DFT results

When indium gallium telluride (InGa₂Te₃) in Cm is calculated with r²SCAN+D3(BJ), the mean interlayer d-spacing is 7.619 Å.
We ran B3PW91 on SnSb2Te4 in R-3m and found that its calculated width of the largest electronic gap close to EF is 0.888 eV and its calculated E_gap (HOMO-LUMO) is 0.888 eV.
When a freestanding sheet of La₂SeSTe₄ in Amm2 (1-layer-thick film) is calculated with r²SCAN+D3(BJ) (remark: doubtful), the energy of cleavage is 0.5 J/m2.
When strontium palladium copper arsenide (Sr₂PdCuAs₄) in Amm2 is calculated with PET-OMAD-S (machine-learned potential), the E_form is -0.7 eV atom⁻¹.
When calcium silver phosphide (CaAg₄P₂) in P4₂/mnm is calculated with optB88-vdW, the electronic DOS in a window of about ±0.4 eV centered on the Fermi energy is 0.160 states/eV per atom.
We ran r²SCAN+rVV10 on neutral interstitial I (Iᵢ) in NaNiO₆I in P312 (27-atom cell, chemical potentials of the pure elements) (remark: doubtful: it includes the strain energy of another functional's geometry) and found that its formation energy E_f is 2.7 eV.
We ran DFT (PBEsol) on Ga₅PSb₄ in Imm2 and found that its bulk modulus B0 is 56 GPa.
When Cd substituting for Al (Cd_Al) (site 2 of 2) in NbNiAl₂ intermetallic in I4̄m2 (25% Cd-doped) is calculated with r2SCAN meta-GGA, the electronic DOS in a window of about ±0.4 eV centered on the Fermi energy is 0.703 states/eV per atom.
We ran HSE12 on a neutral interstitial B atom (Bᵢ) in lanthanum rhodium germanide (La₂Rh₃Ge) in R3̄m (simulation box of 24 atoms) and found that its electronic DOS in a window of about ±0.4 eV centered on the Fermi energy is 0.354 states/eV per atom.
When a neutral Nb vacancy defect (Vac_Nb) (site 1 of 2) in Nb₄GeSe₈ in P1̄ (simulation box of 26 atoms) is calculated with r²SCAN+rVV10, the electronic DOS in a window of about ±0.4 eV centered on the Fermi energy is 0.351 states/eV per atom.
We ran r²SCAN0 on cesium copper hafnium fluoride (Cs₂Cu₃HfF₁₂) in R3̄m (remark: not the ground state; doubtful) and found that its calculated width of the largest electronic gap close to EF is 6.081 eV.
We ran MS0 on the (010) surface of Ir5RhAl6 in Cmmm (19.0 Å film) (remark: doubtful: it includes the strain energy of another functional's geometry) and found that its surface energy per unit area is 2.2 J/m2.
When P substituting for Te (P_Te) (site 7 of 8) in Hg₁₀SSeTe₈ in P1 (1 of 16 replaced) is calculated with DFT-LDA (remark: doubtful: it includes the strain energy of another functional's geometry), the substitutional energy is 0.7 eV.
When Te substituting for Br (6-fold site) in RbLiBr2 in P4/nmm (1 in 16) is calculated with r2SCAN meta-GGA (remark: doubtful: the cell's symmetry or starting geometry may have kept it from a lower structure), the average nearest-neighbor distance at the doped site is 2.732 Å.
We ran optB88-vdW on a freestanding sheet of Au₂BrI in P4₂cm (1-layer-thick film) and found that its energy of cleavage is 0.3 J/m2.
We ran HSE06 hybrid DFT on vanadium substituting for Al in aluminum antimonide (AlSb) in F4̄3m (1 of 16 replaced) and found that its calculated width of the largest electronic gap close to EF is 1.386 eV, its calculated E_gap (HOMO-LUMO) is 1.386 eV, its net magnetic moment of the simulation cell (spin only) is 2 Bohr magnetons and its largest local magnetic moment (spin contribution) is 2.250 Bohr magnetons. Measurements on undoped AlSb (F-43m) find a band gap of 1.6 eV.